Within r²SCAN+rVV10, 2H-vanadium(IV) telluride (space group P6₃/mmc, No. 194) (remark: doubtful) is found to have a cell length c of 13.54 Å.
Within DFT-PBEsol, RbCeS₂ (space group R-3m, No. 166) (-1.2% axial strain in the [1-100] direction) is found to have a cell length c of 22.76 Å, a density ρ of 4.253 g/cm3, an average nearest-neighbor distance of 2.943 Å, a shortest Rb–neighbor distance in the first coordination shell of 3.312 Å, a maximum distance from Rb to its first-shell neighbors of 3.318 Å and a ⟨ε⊥⟩ of 0.283 %. When unstrained RbCeS2 (R-3m) is measured, a = 4.246, c = 22.8 Å (Guinier powder diffraction).
Within r²SCAN+D3(BJ), TaSe₂ (tantalum(IV) selenide) (space group R-3m, No. 166) (-2.25% axial strain in the [11-20] direction) is found to have a cell length c of 19.30 Å, a density ρ of 8.504 g/cm3, an average nearest-neighbor distance of 2.581 Å, a shortest Se–neighbor distance in the first coordination shell of 2.581 Å, a maximum distance from Se to its first-shell neighbors of 2.592 Å and a ⟨ε⊥⟩ of 0.393 %. In the lab, unstrained TaSe2 (3R, R-3m) shows a = 3.428, c = 19.1 Å (phase reported at Ta excess x 0.03-0.25). In the lab, unstrained TaSe2 (CdCl2 type, R-3m) shows a density of 8.593 g/cm³ (powder, X-ray density).
CsKC₈N₆ (space group Cm, No. 8) was studied in DFT-r2SCAN (remark: doubtful: two programs disagree under PBEsol), where its cell length c equals 4.081 Å and its mean nearest-neighbour (NN) distance of potassium for a coordination number of 7 equals 2.955 Å.
Within DFT-r2SCAN, wurtzite gallium monophosphide (+1.5% isotropic strain within the (10-10) plane) is found to have a cell length c of 6.431 Å, a density ρ of 4.037 g/cm3, an average nearest-neighbor distance of 2.363 Å, a shortest Ga–neighbor distance in the first coordination shell of 2.363 Å, a maximum distance from Ga to its first-shell neighbors of 2.397 Å and a strain along the (10-10) plane normal of -0.739 %. In experiments on GaP (P63mc), a = 3.839, c = 6.34 Å (nanostructure, powder X-ray diffraction). In experiments on unstrained GaP (zinc blende, F-43m), the density is 4.138 g/cm³.
SnO₂ (tin(IV) oxide) (space group P-3m1, No. 164) was studied in r²SCAN+D3(BJ) (remark: doubtful), where its cell length c equals 4.539 Å.
tetragonal perovskite strontium hafnium oxide (+4.5% isotropic strain within the (100) plane) was studied in DFT-r2SCAN, where its cell length c equals 8.668 Å, its density ρ equals 7.200 g/cm3, its average nearest-neighbor distance equals 2.222 Å, its shortest Hf–neighbor distance in the first coordination shell equals 2.080 Å, its maximum distance from Hf to its first-shell neighbors equals 2.167 Å and its strain along the (100) plane normal equals -2.989 %. When unstrained SrHfO3 (perovskite) is measured, the density is 7.74 g/cm³ (from unit-cell volume).
Within DFT-r2SCAN, CsTlHfF₆ (space group P312, No. 149) (remark: doubtful: two programs disagree under PBEsol) is found to have a cell length c of 5.590 Å and an average Hf-site bond length (6 nearest neighbors) of 2.008 Å.
Within DFT-r2SCAN, C40 VSi2 (space group P6222) (+2% biaxial strain in the (11-20) plane) is found to have a cell length c of 6.448 Å, a density ρ of 4.591 g/cm3, an average nearest-neighbor distance of 2.510 Å, a shortest Si–neighbor distance in the first coordination shell of 2.501 Å, a maximum distance from Si to its first-shell neighbors of 2.710 Å and a strain along the (11-20) plane normal of -0.641 %. Experiment gives unstrained VSi2 (C40, P6222) a = 4.56, c = 6.36 Å. Experiment gives unstrained VSi2 (hexagonal, P6222) a density of 4.5 g/cm³.
Within DFT-HSE06, stannite-type Cu₂CdSiTe₄ (-2% axial strain in the [100] direction) is found to have a cell length c of 11.99 Å, a density ρ of 5.742 g/cm3, an average nearest-neighbor distance of 2.588 Å, a shortest Cu–neighbor distance in the first coordination shell of 2.591 Å, a maximum distance from Cu to its first-shell neighbors of 2.593 Å and a ⟨ε⊥⟩ of 0.757 %. When unstrained Cu2CdSiTe4 (tetragonal, I-42m) is measured, a = 6.12, c = 11.79 Å and the density is 5.8811 g/cm³ (calculated from X-ray cell).
RbIn2TlSe4 (space group P-6m2) (-1% biaxial strain in the (10-10) plane) was studied in DFT-r2SCAN, where its cell length c equals 15.47 Å, its density ρ equals 6.263 g/cm3, its average nearest-neighbor distance equals 2.915 Å, its shortest Se–neighbor distance in the first coordination shell equals 2.774 Å, its maximum distance from Se to its first-shell neighbors equals 2.812 Å and its strain along the (10-10) plane normal equals 0.853 %.
Ba₂CaTa₂O₈ (space group R-3m, No. 166) was studied in DFT-r2SCAN (remark: doubtful: two programs disagree under PBEsol), where its cell length c equals 20.73 Å.
Ti4Zn (space group I4/mmm) (-2.4% biaxial strain in the (100) plane) was studied in DFT-r2SCAN, where its cell length c equals 19.43 Å, its density ρ equals 5.288 g/cm3, its average nearest-neighbor distance equals 2.774 Å, its shortest Zn–neighbor distance in the first coordination shell equals 2.746 Å, its maximum distance from Zn to its first-shell neighbors equals 2.949 Å and its strain along the (100) plane normal equals 2.276 %.
Within DFT-r2SCAN, Lu₂OSeF₂ (space group R-3m, No. 166) (-1% isotropic strain within the (11-20) plane) is found to have a cell length c of 41.34 Å, a density ρ of 9.170 g/cm3, an average nearest-neighbor distance of 2.317 Å, a shortest F–neighbor distance in the first coordination shell of 2.207 Å, a maximum distance from F to its first-shell neighbors of 2.499 Å and a strain along the (11-20) plane normal of 0.837 %.
Ba5In (space group P4/mmm) (-1.2% biaxial strain in the (100) plane) was studied in DFT-r2SCAN, where its cell length c equals 18.00 Å, its density ρ equals 3.944 g/cm3, its average nearest-neighbor distance equals 3.971 Å, its shortest Ba–neighbor distance in the first coordination shell equals 3.647 Å, its maximum distance from Ba to its first-shell neighbors equals 4.717 Å and its strain along the (100) plane normal equals 0.436 %.
ZnTiF₆ (zinc fluorotitanate) (space group C2/m, No. 12) was studied in DFT-PBEsol (remark: doubtful), where its cell length c equals 5.384 Å.
scheelite SrWO4 (space group I41/a) (+0.75% uniaxial strain along [110]) was studied in DFT-r2SCAN, where its cell length c equals 11.91 Å, its density ρ equals 6.311 g/cm3, its average nearest-neighbor distance equals 1.918 Å, its shortest W–neighbor distance in the first coordination shell equals 1.785 Å, its maximum distance from W to its first-shell neighbors equals 1.787 Å and its ⟨ε⊥⟩ equals -0.220 %. In the lab, unstrained SrWO4 (I41/a) shows c = 11.932 Å (X-ray powder diffraction). In the lab, unstrained SrWO4 (scheelite, I41/a) shows a density of 6.35 g/cm³ (calculated from X-ray cell).
Within r²SCAN+rVV10, Ge₂BiNbO₆ (space group R3, No. 146) (remark: doubtful: two programs disagree under rVV10) is found to have a cell length c of 18.78 Å.
Within DFT-HSE06, α-bismuth iron oxide (+2% isotropic strain within the (10-10) plane) is found to have a cell length c of 14.26 Å, a density ρ of 8.073 g/cm3, an average nearest-neighbor distance of 1.986 Å, a shortest O–neighbor distance in the first coordination shell of 1.933 Å, a maximum distance from O to its first-shell neighbors of 2.690 Å and a strain along the (10-10) plane normal of -1.441 %. Measurements on unstrained BiFeO3 (R3c) find a density of 8.39 g/cm³ (polycrystal, X-ray). Measurements on unstrained BiFeO3 (rhombohedral distorted perovskite, R3c) find a = 5.582, c = 13.869 Å (300 K, hexagonal setting, X-ray powder diffraction refinement).
Within DFT-HSE06, MgZrO₃ (magnesium zirconium trioxide) (space group R-3c, No. 167) (remark: doubtful: two programs disagree under PBEsol) is found to have a cell length c of 14.28 Å.
GdCuOSe (space group P4/nmm, No. 129) (+0.75% axial strain in the [100] direction) was studied in DFT-PBEsol, where its cell length c equals 8.537 Å, its density ρ equals 8.122 g/cm3, its average nearest-neighbor distance equals 2.364 Å, its shortest Se–neighbor distance in the first coordination shell equals 2.475 Å, its maximum distance from Se to its first-shell neighbors equals 2.479 Å and its ⟨ε⊥⟩ equals -0.230 %. In experiments on unstrained GdCuOSe (P4/nmm), c = 8.707 Å.
K₂SrSnTe₄ (space group I-42m, No. 121) (+1.5% axial strain in the [100] direction) was studied in DFT-r2SCAN, where its cell length c equals 8.051 Å, its density ρ equals 4.393 g/cm3, its average nearest-neighbor distance equals 3.041 Å, its shortest K–neighbor distance in the first coordination shell equals 3.539 Å, its maximum distance from K to its first-shell neighbors equals 4.356 Å and its ⟨ε⊥⟩ equals -0.219 %.
Within DFT-r2SCAN, WN₂ (tungsten dinitride) (space group P-6m2, No. 187) (-2.4% isotropic strain within the (10-10) plane) is found to have a cell length c of 3.800 Å, a density ρ of 12.72 g/cm3, an average nearest-neighbor distance of 1.610 Å, a shortest W–neighbor distance in the first coordination shell of 2.053 Å, a maximum distance from W to its first-shell neighbors of 2.084 Å and a strain along the (10-10) plane normal of 1.671 %. Measurements on unstrained WN2 (hexagonal) find a density of 7700 kg/m³.
BaYAuTe₃ (space group P2₁/m, No. 11) was studied in DFT-PBEsol (remark: doubtful), where its cell length c equals 9.971 Å.
Zn₂Hg₄Se₅Te (space group P3m1, No. 156) (+2% isotropic strain within the (10-10) plane) was studied in DFT-r2SCAN, where its cell length c equals 21.78 Å, its density ρ equals 7.027 g/cm3, its average nearest-neighbor distance equals 2.603 Å, its shortest Te–neighbor distance in the first coordination shell equals 2.685 Å, its maximum distance from Te to its first-shell neighbors equals 2.805 Å and its strain along the (10-10) plane normal equals -2.175 %.
Within DFT-r2SCAN, Ca₃Zn₂Ga (space group P4/mmm, No. 123) (+1% isotropic strain within the (100) plane) is found to have a cell length c of 11.21 Å, a density ρ of 3.601 g/cm3, an average nearest-neighbor distance of 3.171 Å, a shortest Ga–neighbor distance in the first coordination shell of 3.176 Å, a maximum distance from Ga to its first-shell neighbors of 3.176 Å and a strain along the (100) plane normal of -0.722 %.
Within DFT-HSE06, chalcopyrite CuBSe₂ (-4.5% isotropic strain within the (100) plane) is found to have a cell length c of 9.148 Å, a density ρ of 5.966 g/cm3, an average nearest-neighbor distance of 2.127 Å, a shortest Se–neighbor distance in the first coordination shell of 2.033 Å, a maximum distance from Se to its first-shell neighbors of 2.063 Å and a strain along the (100) plane normal of 4.417 %.
Na3As-type trilithium phosphide (under an applied pressure of 3 GPa) was studied in DFT-r2SCAN, where its cell length c equals 7.361 Å, its density ρ equals 1.583 g/cm3, its average nearest-neighbor distance equals 2.409 Å, its shortest P–neighbor distance in the first coordination shell equals 2.384 Å, its maximum distance from P to its first-shell neighbors equals 2.677 Å and its relative volume change equals -6.365 %. As measured, Li3P (DO18, P63/mmc) at ambient pressure has a = 4.27, c = 7.6 Å. As measured, Li3P (hexagonal, P63/mmc) at ambient pressure has a density of 1.43 g/cm³.
hexagonal tantalum diboride (+1.2% isotropic strain within the (10-10) plane) was studied in DFT-r2SCAN, where its cell length c equals 3.351 Å, its density ρ equals 12.09 g/cm3, its average nearest-neighbor distance equals 1.993 Å, its shortest Ta–neighbor distance in the first coordination shell equals 2.439 Å, its maximum distance from Ta to its first-shell neighbors equals 2.456 Å and its strain along the (10-10) plane normal equals -0.616 %. In the lab, unstrained TaB2 (AlB2 type, P6/mmm) shows a = 3.098, c = 3.241 Å. In the lab, unstrained TaB2 (P6/mmm) shows a density of 12.38 g/cm³.
Within rVV10, Sn₃SSe₂Te₃ (space group P3m1, No. 156) (remark: doubtful) is found to have a cell length c of 17.29 Å.
Within DFT-r2SCAN, CaMgSe₂ (space group P4/mmm, No. 123) (-1.5% isotropic strain within the (100) plane) is found to have a cell length c of 5.650 Å, a density ρ of 4.000 g/cm3, an average nearest-neighbor distance of 2.825 Å, a shortest Ca–neighbor distance in the first coordination shell of 2.825 Å, a maximum distance from Ca to its first-shell neighbors of 2.858 Å and a strain along the (100) plane normal of 0.921 %.
Within DFT-r2SCAN, Ru2IrNi2Al5 (space group P4mm) (-3% uniaxial strain along [100]) is found to have a cell length c of 14.50 Å, a density ρ of 8.541 g/cm3, an average nearest-neighbor distance of 2.515 Å, a shortest Al–neighbor distance in the first coordination shell of 2.473 Å, a maximum distance from Al to its first-shell neighbors of 3.066 Å and a ⟨ε⊥⟩ of 0.929 %.